LDA gives Sc2Ge2S5 [P-3m1] a hole mass (harmonic mean over directions) of 0.397 m_e. PBEsol+D3(BJ) predicts that Zn3Cd3STe5 [P3m1, no. 156] has a formation energy of -0.24 eV/atom. In experiments on unstrained NaBr (rock-salt, Fm-3m), the band gap is 7.5 eV (approximate). HSE06 predicts that rock salt sodium bromide (+4.5% biaxial strain parallel to (001), zero out-of-plane strain) has a calculated band gap of 5.16 eV. PBEsol gives RuSrNO2 [P4/mmm, no. 123] a density of states within about 0.2 eV of the Fermi level of 0.669 states/eV per atom, a spin polarisation near the Fermi level of -10.26 % and a largest spin moment on one atom of 0.293 μB. PBE+D3(BJ) predicts that AlB5N5P [Cm, no. 8] (remark: doubtful) has a lattice constant c of 10.38 Å. PBE+D3(BJ) gives Nb2Se3Te [P3m1] a formation energy of -0.74 eV/atom. PBE predicts that SnSiSe4 [Fmm2] has a calculated smallest direct gap of 0.981 eV. Experimentally, unstrained TiO2 (anatase, I41/amd) has a smallest direct gap of 3.5 eV. rSCAN gives TiO2 [P42/nmc] (on the lattice of HfO2) a calculated smallest direct gap of 2.494 eV. PBE predicts that Sn2ZrGeSi2N8 [Pm, no. 6] has a lattice constant a of 8.322 Å, a lattice constant b of 3.212 Å, a lattice constant c of 8.465 Å, a density of 4.777 g/cm³, a mean distance to the nearest neighbour of 1.856 Å and a β of the conventional cell of 119.0 °. PBEsol predicts that Al6Cu4CoIr [P2/m, no. 10] has a lattice constant a of 4.907 Å, a lattice constant b of 4.698 Å, a lattice constant c of 7.046 Å, a density of 6.824 g/cm³, a mean distance to the nearest neighbour of 2.476 Å and a β of the conventional cell of 91.56 °. AM05 predicts that InBP2 [R3m] (at 4.5 GPa) has a density of states at the Fermi level of 0.153 states/eV per atom and a mean Fermi velocity of 4.615 10⁵ m/s. Experimentally, unstrained Ag2S (P21/c) has a volume of 18.90 Å³/atom (diffraction). PBEsol predicts that Ag2S [Cmcm] (-1.5% biaxial strain in the (001) plane) has a volume of 19.3 Å³/atom. In experiments on InN (P63mc), the volume is 15.39 Å³/atom (diffraction). GFN1-xTB (tight binding) predicts that cubic indium(III) nitride has a volume of 17.4 Å³/atom. MACE-MPA-0 (machine-learned potential) gives TiCeKO4 [P4/nmm, no. 129] (remark: without LO-TO splitting) a highest zone-center phonon frequency of 832 cm-1. PBE gives a nanosheet of ferrous iodide (both in-plane lattice constants changed by +1.2%) a net magnetic moment of 1.33 μB/atom. PBE gives Hf2LaKO6 [Fm-3m, no. 225] a density of 7.449 g/cm³, a mean distance to the nearest neighbour of 2.235 Å, a lattice constant a of 8.256 Å and a shortest distance from Hf to another atom of 2.064 Å.